Calculated properties

Q: What does hybrid DFT (HSE06) give for Ca3SiO (Pnma)?
A: The computed E_gap is 0.61 eV.
In experiments on it, the band gap is 0.87 eV (powder, diffuse reflectance).

Q: What does HSE06+D3 give for the platinum indium telluride PtIn2Te5 (#166)?
A: The cell volume per atom is 26.3 Å³ per atom.

Q: What does DFT (r2SCAN) give for the titanium ruthenium oxide TiRuO4 (#13)?
A: The E_f is -2.17 eV atom⁻¹.

Task: estimate the PBEsol+DMFT at 600 K with a fixed double counting, paramagnetic result for intermetallic Co3Ru (#194) (double counting: fixed, bands: pbesol, kelvin: 600).
Answer: band gap of the paramagnetic state from DMFT 0.0 eV, DMFT mass enhancement 1.79, DMFT Sommerfeld coefficient C_el/T per formula unit 44.9 mJ/(mol K²), maximum single-axis long-lived local moment of the paramagnetic phase from DMFT 0.56 μB and maximum instantaneous local moment along a single axis (DMFT) 1.59 μB

Task: estimate the DFT (r2SCAN) result for the intermetallic HfZn3 (010) surface (#63).
Answer: surface energy 1.50 J/m2

Task: estimate the r2SCAN+rVV10 result for BiCaO5P (#14).
Answer: cell volume per atom 14.5 Å³ per atom

Q: What does HSE06 without dispersion (on r2SCAN+D4's structures) give for tungstenite (S2W) (#194) (scheme: MBD-FI, parts: layers)?
A: The exfoliation energy per unit area from dispersion-uncorrected HSE06 is -2.8 meV/Å².

Q: What does G0W0 from HSE06 give for the iron aluminum vanadium oxide Fe2AlVO6 (#146)?
A: The smallest same-spin direct gap from G0W0 on top of HSE06 is 2.77 eV, the energy separation between spin-up and spin-down conduction band minima from one-shot GW on HSE06 is 0.28 eV, the G0W0 quasiparticle band gap with an HSE06 starting point is 2.66 eV and the valence band edge spin splitting (HSE06+G0W0) is 1.62 eV.

Q: What does DFT (r2SCAN) give for intermetallic CrCoGa4 (#123)?
A: The bulk modulus K is 97 GPa.

Task: estimate the DFT (r2SCAN) result for the calcium carbide Ca4C3 (#12).
Answer: E_f -0.07 eV atom⁻¹

Task: estimate the DFT (r2SCAN) result for intermetallic Y6Fe2Ga (#71).
Answer: shear modulus of elasticity 29 GPa and modulus of elasticity 75 GPa

Task: estimate the DFT (r2SCAN) result for the strontium cobalt manganese nitride SrCoMnN2 (#12).
Answer: largest atom-resolved magnetic moment 3.00 μB and saturation magnetization 0.00 T